[DFT-PBEsol] NaLi3ZrSe4 (P-43m) (remark: without LO-TO splitting): top optical phonon = 404 cm-1
[DFT-PBEsol] 2H-AlP (remark: without LO-TO splitting): top optical phonon = 434 cm-1
[r2SCAN+rVV10] NbRu5 (#65): calculated band gap = 0.00 eV
[EV93] AlIn3N6Sc2 (#65): calculated band gap = 0.98 eV
[HISS] PbSnTe2 (#160): volume = 35.0 Å³/atom
[PBEsol+SOC] BaCd2O3 (P-3m1) (remark: doubtful): hole mass (harmonic mean over directions) = 1.046 m_e
[DFT-PBEsol] ordered Mg0.2Hg0.2Zn0.6S (#160) (remark: doubtful): mean electronic relative permittivity = 6.353, long-wavelength refractive index (mean over directions) = 2.521
[HSEsol] AlZr4InC2 (P-6m2): calculated band gap = 0.00 eV
[PET-OMAD-S (machine-learned potential)] Mg2ScSn (P4/mmm): bulk modulus = 54 GPa
[r2SCAN0] 4H-Ge (#194), uniaxial strain ε = -1.6% along [11-20]: calculated band gap = 1.40 eV
[hybrid DFT (HSE06)] HfPdAgSi2 (I-4m2), on the lattice of HfPdCuSi2: density of states within about 0.2 eV of the Fermi level = 0.216 states/eV per atom
[hybrid DFT (HSE06)] Ti3Ir2NiGa2Al (Amm2): density of states within about 0.2 eV of the Fermi level = 0.098 states/eV per atom
[HSE06+D3] BrGaI2 (#12), P = 1.5 GPa: lattice constant a = 12.92 Å, lattice constant b = 7.319 Å, lattice constant c = 7.776 Å, density = 4.561 g/cm³, mean distance to the nearest neighbour = 2.465 Å, shortest distance from I to its first shell of neighbours = 2.460 Å
[MS2] IrRhCdGa (F-43m) (remark: doubtful: it includes the strain energy of another functional's geometry): energy of formation = -0.24 eV/atom
[mBJ] Cu2S2SnTe2Zn (#42) (remark: doubtful: so small a gap may close between the k-points): calculated band gap = 0.04 eV
[hybrid DFT (HSE06)] AsBa3H3Mg3Sb2 (#146): calculated band gap = 2.31 eV
[hybrid DFT (HSE06)] BaSi2 (#191), uniaxial strain ε = -0.5% along [11-20] (remark: without LO-TO splitting): top optical phonon = 447 cm-1; vs experiment: BaSi2 (orthorhombic, Pnma): highest zone-centre phonon = 486 cm⁻¹ (film, Raman microscopy)
[hybrid DFT (HSE06)] N4V3W (#156): density of states within about 0.2 eV of the Fermi level = 0.404 states/eV per atom, shear modulus (Hill average) = 63.21 GPa, Young's modulus (Hill average) = 176.6 GPa, elastic constant C11 = 352.0 GPa, elastic constant C12 = 208.2 GPa, elastic constant C13 = 239.0 GPa
[DFT-PBEsol] B2 RhAl (Pm-3m), +2% uniaxial strain along [110]: lowest optical phonon at the zone centre (negative if imaginary) = 264.9 cm⁻¹
[DFT-PBEsol] NiTeZn (#216): bulk modulus = 104 GPa
[DFT-PBEsol] Zr2Ge (I4/mcm) (remark: doubtful: two programs disagree under PBEsol): resistivity from phonons at 300 K (in the basal plane) = 31.23 μΩ cm, resistivity from phonons at 300 K (along c) = 11.80 μΩ cm, electron-phonon coupling constant λ = 0.221
[SCAN0] ordered Mg0.75Cd0.25O (#65): calculated band gap = 5.11 eV
[CAM-B3LYP] CdPb4STe4 (#166), P = 8 GPa: calculated band gap = 2.62 eV
[r2SCAN+D3(BJ)] K2Li3I5 (C2/m), +5.4% shear strain between [001] and [010]: calculated band gap = 4.71 eV
[DFT (r2SCAN)] GeSe2O6 (P21/c), +0.5% biaxial strain in the (100) plane: static permittivity = 7.4
[DFT (r2SCAN)] ordered MgSe0.25Te0.75 (#160): calculated band gap = 2.59 eV
[hybrid DFT (HSE06)] ordered Sc0.4In0.2Ga0.4N (#12): mean electron mass = 0.54 m_e
[DFT (r2SCAN)] Cs2F5Zn (#123), biaxial ε∥ = -2%, (001) plane: volume = 20.8 Å³/atom
[CHGNet 0.3.0 (machine-learned potential)] ordered Sn0.25Si0.75 (#44): lowest optical phonon at the zone centre (negative if imaginary) = 40.68 cm⁻¹
[SevenNet-0 (machine-learned potential)] CuF6LiSr (#149) (remark: without LO-TO splitting): top optical phonon = 437 cm-1
[MS1] BBaCuSe3 (#12) (remark: doubtful: it includes the strain energy of another functional's geometry): energy of formation = -0.80 eV/atom
[DFT-PBEsol] BaNiP2V (#119), biaxial ε∥ = -0.8%, (110) plane: strain normal to the (110) plane = 0.458 %